Simulation summary

beta-silicon nitride, ε_[0001] = +2%, uniaxial; GGA-PBEsol (remark: without LO-TO splitting); top optical phonon 1023 cm⁻¹ [measured: unstrained Si3N4 (beta, P63/m): highest zone-centre phonon = 1045 cm⁻¹ (ceramic, 300 K, micro-Raman)]
Ba₂CrSbO₆ (Fm-3m); r²SCAN (remark: without LO-TO splitting); top optical phonon 743 cm⁻¹
Be₄Si₃CN₈ (C2), ε_[001] = -1.2%, uniaxial; r²SCAN (remark: without LO-TO splitting); top optical phonon 1062 cm⁻¹
In5AlN6 (R3); r²SCAN (remark: without LO-TO splitting); top optical phonon 635 cm⁻¹
rubidium magnesium chloride (Pm-3m), -1% (110) biaxial strain; HSE (remark: without LO-TO splitting); top optical phonon 272 cm⁻¹
CaAl₂C₂ (P-3m1); GGA-PBEsol (remark: without LO-TO splitting); top optical phonon 596 cm⁻¹
Ba₂STe (P4/mmm); r²SCAN (remark: without LO-TO splitting); top optical phonon 134 cm⁻¹
Cd₃SnSe₄ (I-42m); r²SCAN+D3(BJ) (remark: without LO-TO splitting); top optical phonon 179 cm⁻¹
InAl₇N₅AsP₂ (Pm); GGA-PBEsol (remark: without LO-TO splitting); top optical phonon 713 cm⁻¹
TiVMoCu (F-43m); GGA-PBEsol (remark: without LO-TO splitting); top optical phonon 256 cm⁻¹
BeCd2ZnTe4 (R3m), +3% biaxial strain in the (0001) plane; PBE0+SOC (remark: without LO-TO splitting); top optical phonon 471 cm⁻¹
HgZnSSe (R3m), -0.5% (0001) biaxial strain; Stillinger-Weber (force field) (remark: without LO-TO splitting); top optical phonon 426 cm⁻¹